First-principles data

According to DFT-HSE06, the Sc$_{6}$Ru$_{5}$Ge (001) surface in Immm (13.5 Å film) (remark: doubtful) has a density of electronic states g(E) within roughly 0.2 eV on either side of the Fermi level of 0.488 states/eV per atom.
At the DFT-r2SCAN level, the neutral Fr vacancy in Fr2RuF6 in P-3m1 (27 atoms per supercell, pure elements as reference) (remark: doubtful: the reference from which the result counts may be unsound) shows an E$_{f}$ of 3.8 eV.
According to DFT-r2SCAN, the Mg$_{3}$Y$_{3}$AuCu$_{2}$ (10$\bar{1}$0) surface in P$\bar{6}$2m (12.8 Å film) has an average nearest-neighbor distance ⟨d$_{NN}$⟩ of 2.801 Å, a slab thickness d between the centres of the outermost atoms of 11.44 Å and a closest atom–atom distance of 2.680 Å.
According to DFT-r2SCAN, the TiNi$_{2}$Si$_{6}$ (10$\bar{1}$0) surface in P$\bar{3}$m1 (6.4 Å film) has an average nearest-neighbor distance ⟨d$_{NN}$⟩ of 2.316 Å, a slab thickness d between the centres of the outermost atoms of 5.280 Å and a closest atom–atom distance of 2.214 Å.
According to r²SCAN+D3(BJ), a substitutional gallium impurity at the zinc site (site 3 of 5) in MgZn$_{5}$O$_{6}$ in Pm (1 in 10) has a calculated largest spacing between adjacent energy levels near the Fermi level of 1.367 eV and a calculated energy separation between the highest filled and lowest empty states of 0.000 eV.
At the r²SCAN+SOC level, a neutral vacancy on the strontium sublattice (site 2 of 2) in Sr$_{3}$ScTi$_{2}$O$_{9}$ in P$\bar{3}$m1 (30-atom cell) shows a density of electronic states g(E) within roughly 0.4 eV on either side of the Fermi level of 0.584 states/eV per atom.
At the DFT-PBEsol level, a neutral vacancy on the oxygen sublattice (next to 2 Hf and 1 V) in Hf$_{2}$TiVO$_{8}$ in Pmmm (36-atom cell, from the pure elements) shows an E$_{f}$ of 5.3 eV.
At the DFT-r2SCAN level, CuAgGeS$_{3}$ in P1 shows a volumetric mass density of 4.680 g/cm^3, an average nearest-neighbor distance ⟨d$_{NN}$⟩ of 2.275 Å, an a of 6.528 Å, a unit-cell edge length b of 6.620 Å, a cell parameter along the c axis of 6.727 Å and a mean bond length at the Cu site for 4-fold coordination of 2.299 Å.
At the DFT-r2SCAN level, the (10-10) surface of ZrAgAl in P-62m (5.9 Å film) shows an average nearest-neighbor distance ⟨d$_{NN}$⟩ of 2.658 Å, a slab thickness d between the centres of the outermost atoms of 4.153 Å and a closest atom–atom distance of 2.587 Å.
At the r²SCAN+rVV10 level, Hf$_{2}$CoCu$_{3}$Al$_{2}$ in P3m1 shows a density of electronic states g(E) within roughly 0.4 eV on either side of the Fermi level of 0.468 states/eV per atom.
According to DFT-r2SCAN, a (11-20) film of ScTlGeCl6 (about 10 Å thick (on the ordered crystal's own axes), with Br for the outermost Cl) has an electron affinity χ of 3.6 eV.
At the DFT-HSE06 level, the Cs$_{2}$PdAuO$_{4}$ (010) surface in Amm2 (5.2 Å film) shows a calculated bandgap of 0.0 eV.
According to MACE-MPA-0+D3(BJ) (machine-learned potential), a substitutional zirconium impurity at the lanthanum site (8-fold site) in LaTaN$_{2}$O in Pmc2$_{1}$ (1 in 8) (remark: doubtful) has a substitutional energy of 1.4 eV.
At the DFT-r2SCAN level, the (100) surface of SrNbIr in P4/nmm (4.5 Å film) shows a surface formation energy of 1.3 J m⁻².
At the PET-OMAD-S (machine-learned potential) level, Pd$_{3}$AuSn$_{6}$ in R$\bar{3}$m shows a single-crystal elastic constant C44 of 27.45 GPa, a Hill-averaged Poisson ratio of 0.380, a longitudinal wave velocity of the polycrystalline aggregate of 3.582 km/s, a polycrystalline shear wave velocity of 1.574 km/s and a Debye characteristic temperature from elastic data of 189.6 K.
At the rev-vdW-DF2 level, BiAgBaS3 in P21/m (remark: doubtful) shows a hole conductivity effective mass (directional harmonic mean) of 1.462 m₀.
At the DFT-HSE06 level, a neutral Ag vacancy (10-fold site) in Ag4Zn2Al in Cmmm (28-atom cell) (remark: doubtful) shows a density of electronic states g(E) within roughly 0.4 eV on either side of the Fermi level of 0.247 states/eV per atom.
At the DFT-HSE06 level, SmRhO3 in Pnma shows a largest single-site spin moment (m$_{max}$) of 4.879 μ_B.
At the SG4 level, Cs$_{2}$InBr$_{5}$ in I4mm shows a G$_{VRH}$ of 3.36 GPa, an E$_{VRH}$ of 8.78 GPa, a single-crystal elastic constant C11 of 11.23 GPa, a single-crystal elastic constant C12 of 4.97 GPa, a single-crystal elastic constant C13 of 6.12 GPa and a single-crystal elastic constant C33 of 11.65 GPa.
At the DFT-PBEsol level, a substitutional sulfur impurity at the bromine site (site 3 of 4) in Sc$_{7}$CBr$_{12}$ in R3 (1 in 24) shows a substitutional energy of 0.3 eV.
According to rev-vdW-DF2, CoC4N6 in P42/mnm (remark: doubtful) has a volume of 14 A^3/atom. Measurements on CoC4N6 (Pnnm) find a volume of 14.16 Å³/atom (123 K, diffraction).
According to PET-OMAD-S (machine-learned potential), InAl$_{5}$P$_{3}$As$_{3}$ in P3m1 has a bulk modulus B$_{0}$ of 91 GPa.
At the DFT-HSE06 level, the Au$_{3}$Ag$_{4}$Sn$_{2}$ (100) surface in C2/m (8.9 Å film) (remark: doubtful) shows a density of electronic states g(E) within roughly 0.2 eV on either side of the Fermi level of 0.244 states/eV per atom.
At the AM05 level, a neutral La vacancy in LaRhSiN in P4/nmm (32-atom cell, from the pure elements) (remark: doubtful: it includes the strain energy of another functional's geometry) shows an E$_{f}$ of 4.9 eV.
According to PET-OMat-S (machine-learned potential), CrMnAl2 in P4mm has a bulk modulus B$_{0}$ of 169 GPa.
At the DFT-r2SCAN level, the Ba$_{4}$SiGe (11$\bar{2}$0) surface in R$\bar{3}$m (5.5 Å film) shows an average nearest-neighbor distance ⟨d$_{NN}$⟩ of 3.213 Å, a slab thickness d between the centres of the outermost atoms of 2.878 Å and a closest atom–atom distance of 3.206 Å.
At the optB88-vdW level, a substitutional lutetium impurity at the bismuth site (3-fold site) in pilsenite (Bi$_{4}$Te$_{3}$) (1 in 16) shows a calculated energy separation between the highest filled and lowest empty states of 0.000 eV.
At the DFT-HSE06 level, the CuGaSn (10$\bar{1}$1) surface in R$\bar{3}$m (11.0 Å film) (remark: doubtful: it includes the strain energy of another functional's geometry) shows a surface formation energy of 0.8 J m⁻².
According to SevenNet-0 (machine-learned potential), a substitutional silver impurity at the magnesium site in Mg$_{2}$Sn$_{2}$P$_{3}$As in C2 (1 in 12) has a substitutional energy of 1.7 eV.
According to HISS, the Ti$_{2}$Rh (110) surface in I4/mmm (10.7 Å film) has an E$_{vac}$ − E$_{F}$ of 4.3 eV.
According to HISS, the MnCo$_{4}$Ge$_{6}$ (001) surface in I$\bar{4}$2m (12.8 Å film) has a calculated bandgap of 0.0 eV.
At the DFT-HSE06 level, CaGa$_{2}$Sn in Pnma shows a calculated bandgap of 0.0 eV.